{"compound": "fcc Ir", "space_group": "Fm-3m", "method": "AM05", "θD from the mean sound velocity [K]": 453.2, "experimental value": "Debye temperature 420 K (calorimetric, fit of specific heat)"}
{"compound": "SrMg2N2", "space_group": "P-3m1", "system": "(0001) biaxial strain, ε∥ = +1.6%, ε⊥ = 0", "method": "DFT-LDA", "calculated smallest direct gap [eV]": 1.863}
{"compound": "Al3Ag", "space_group": "P4/mmm", "system": "in the Ru3Ag lattice", "method": "MACE-MPA-0 (machine-learned potential)", "VRH shear modulus G [GPa]": 40.63, "polycrystalline Young's modulus (Hill) [GPa]": 113.0, "second-order elastic constant C11 [GPa]": 280.9, "second-order elastic constant C12 [GPa]": 130.9, "second-order elastic constant C13 [GPa]": 130.9, "second-order elastic constant C33 [GPa]": 213.6}
{"compound": "Lu2ZrB6", "space_group": "R-3m", "method": "DFT (PBEsol)", "average volume per atom [A^3/atom]": 10.6}
{"compound": "YCuAs2", "space_group": "P4/nmm", "method": "DFT-LDA", "DOS within ~0.2 eV of EF [states/eV per atom]": 0.250}
{"compound": "Heusler YPd2In", "method": "PET-OMAD-S (machine-learned potential)", "polycrystalline longitudinal elastic wave velocity vl [km s⁻¹]": 4.060, "transverse wave speed cT in a polycrystalline solid [km s⁻¹]": 1.830, "θD from the mean sound velocity [K]": 231.5}
{"compound": "α-lithium oxide", "system": "at a pressure of 2 GPa", "method": "GW (G₀W₀@PBE)", "calculated Eg [eV]": 7.47, "experimental value": "Li2O (Fm-3m) at ambient pressure: band gap 8.0 eV"}
{"compound": "rock-salt sodium chloride", "system": "+1.6% [110] uniaxial strain", "method": "DFT (PBEsol)", "average volume per atom [A^3/atom]": 22.0, "experimental value": "unstrained NaCl (Fm-3m): volume 22.19 Å³/atom (diffraction)"}
{"compound": "α-germanium telluride", "space_group": "R3m", "system": "at a pressure of 2 GPa", "method": "DFT (PBE)", "calculated smallest direct gap [eV]": 0.632}
{"compound": "zinc-blende BP", "space_group": "F-43m", "system": "at 5 GPa", "method": "GW (G₀W₀@PBE)", "calculated Eg [eV]": 1.93, "experimental value": "BP (F-43m) at ambient pressure: band gap 2.0 eV (300 K)"}
{"compound": "HfZrCO", "space_group": "P3m1", "method": "SevenNet-l3i5 (machine-learned potential)", "formation energy [eV atom⁻¹]": -1.73}
{"compound": "hexagonal molybdenum phosphide", "system": "uniaxial ε_[1-100] = +1.5%, ε⊥ = 0", "method": "PET-OMAD-S (machine-learned potential)", "E_strain [meV per atom]": 2.841, "longitudinal stress in uniaxial tension (+) or compression (−) [GPa]": 4.265}
{"compound": "B2NP", "space_group": "P-4m2", "system": "-0.5% [001] uniaxial strain", "method": "DFT-LDA", "E_strain [meV per atom]": 0.310, "longitudinal stress in uniaxial tension (+) or compression (−) [GPa]": -2.341}
{"compound": "zinc-blende AlAs", "space_group": "F-43m", "system": "+0.5% uniaxial strain along [001]", "method": "PBE+D3", "remark": "doubtful", "direction-averaged hole mass mh (harmonic mean) [m0]": 0.235, "E_strain [meV per atom]": 0.127, "longitudinal stress in uniaxial tension (+) or compression (−) [GPa]": 0.360}
{"compound": "Ni3Si (trinickel silicide)", "space_group": "Pm-3m", "system": "uniaxial ε_[111] = +1.6%, ε⊥ = 0", "method": "GFN1-xTB (tight binding)", "E_strain [meV per atom]": 1.495, "longitudinal stress in uniaxial tension (+) or compression (−) [GPa]": 1.128}
{"compound": "face-centered cubic palladium", "system": "at a pressure of 6 GPa", "method": "MEAM (force field)", "average volume per atom [A^3/atom]": 14.3, "experimental value": "Pd (Fm-3m) at ambient pressure: volume 14.71 Å³/atom (diffraction)"}
{"compound": "In2AlN3", "space_group": "I-4m2", "method": "PET-OMAD-S (machine-learned potential)", "average volume per atom [A^3/atom]": 13.7}
{"compound": "Mo2CoNi", "space_group": "Pmmm", "method": "r2SCAN meta-GGA", "formation energy [eV atom⁻¹]": 0.10}
{"compound": "rock-salt strontium sulfide", "space_group": "Fm-3m", "method": "DFT-LDA", "electron band mass [m0]": 0.39}
{"compound": "TiRhSb", "space_group": "F-43m", "system": "in the TiCoSb lattice", "method": "DFT (PBEsol)", "avg. NN distance rNN [angstrom]": 2.519, "average nearest-neighbor distance at the 8-coordinate Rh site [angstrom]": 2.519}
{"compound": "hawleyite (cadmium sulphide)", "system": "+1% (111) biaxial strain", "method": "PBE0", "calculated smallest direct gap [eV]": 2.778, "experimental value": "unstrained CdS (sphalerite, F-43m): band gap 2.42 eV (298 K)"}
{"compound": "fcc silver", "method": "r2SCAN meta-GGA", "second-order elastic constant C44 [GPa]": 45.21, "Drude ħω_p (rms average over x, y and z) [eV]": 9.331, "direction-averaged ρλ [10⁻¹⁶ Ω m²]": 8.512, "ν (Hill average)": 0.369, "polycrystalline longitudinal elastic wave velocity vl [km s⁻¹]": 3.712, "transverse wave speed cT in a polycrystalline solid [km s⁻¹]": 1.689, "experimental value": "C44 46.4 GPa (single crystal, 300 K, ultrasonic pulse-echo), plasma energy 9.2 eV (Drude fit with constant interband permittivity), Poisson's ratio 0.38 (fcc), longitudinal speed of sound 3.65 km/s (isotropic), transverse speed of sound 1610 m/s, or 1.61 km/s (298 K)"}
{"compound": "zinc-blende gallium phosphide", "space_group": "F-43m", "system": "+1.2% (001) biaxial strain", "method": "PBEsol on HSE06 bands+SOC", "direction-averaged μe at 300 K [cm²/Vs]": 463.8, "electron mobility at 300 K averaged over directions in the strained plane [cm²/Vs]": 621.1, "electron mobility μ⊥ (perpendicular to the strained plane, T = 300 K) [cm²/Vs]": 149.2, "μh (300 K, directional average) [cm²/Vs]": 423.2, "mean μp within the strained plane at T = 300 K [cm²/Vs]": 369.4, "300 K hole mobility in the direction normal to the strained plane [cm²/Vs]": 530.9, "experimental value": "unstrained GaP (F-43m): electron mobility 0.019 m²/(V s) (293 K); unstrained GaP (sphalerite, F-43m): hole mobility 150 cm²/(V s) (293 K)"}
{"compound": "WAs2 (tungsten diarsenide)", "space_group": "C2/m", "system": "in the NbAs2 lattice", "method": "DFT (PBEsol)", "DOS within ~0.2 eV of EF [states/eV per atom]": 0.446}